DFT results

DFT-PBEsol run on CdTiO₃ [I4/mcm] finished: cell volume per atom = 11 Å³/atom [measured: CdTiO3 (Pna21): volume 11.03 Å³/atom (diffraction)]